Computed values

crystal	symmetry	system	measured	theory	remark	result
C22H12N2O2S	P-1	at 3 GPa	-	rVV10	-	distance from oxygen to the furthest atom in its first coordination sphere 1.461 Å; volume change -12.32 %
monoclinic Al8Ni4PtCo	P2/m, #10	-	-	MACE-MPA-0 (machine-learned potential)	without LO-TO splitting	maximum zone-center phonon frequency (no LO-TO splitting) 364 1/cm
orthorhombic HgBrI	Cmc21, #36	at 4 GPa	HgBrI (alloy, Cmc21) at ambient pressure: band gap 2.7 eV (approximate absorption edge from UV-vis diffuse reflectance)	r2SCAN+D3(BJ)	-	calculated band gap 1.48 eV
orthorhombic B4PAsSb2	Pmm2, #25	-	-	TM	doubtful: it includes the strain energy of another functional's geometry	formation energy from the elements 0.17 eV atom⁻¹
rhombohedral osmium hexafluoride	R-3, #148	-	OsF6 (Pnma): volume 14.16 Å³/atom (diffraction)	rVV10	-	atomic volume 13.7 Å^3/atom
Hf3Si5C8	P3m1	-	-	r²SCAN	doubtful	formation energy from the elements -0.19 eV atom⁻¹
tetragonal ZnBa3P2O	P4/mmm, #123	-	-	MACE-MPA-0 (machine-learned potential)	-	G_Hill 13.25 GPa; VRH Young's modulus 35.06 GPa; elastic modulus C11 51.76 GPa; elastic modulus C12 19.45 GPa; elastic modulus C13 11.62 GPa; elastic modulus C33 123.5 GPa
trigonal AlNi4Hf2Mg	P-3m1, #164	+1% biaxial strain in the (10-10) plane	-	mBEEF	-	D(E) averaged from about 0.2 eV below to about 0.2 eV above EF 0.594 states/eV per atom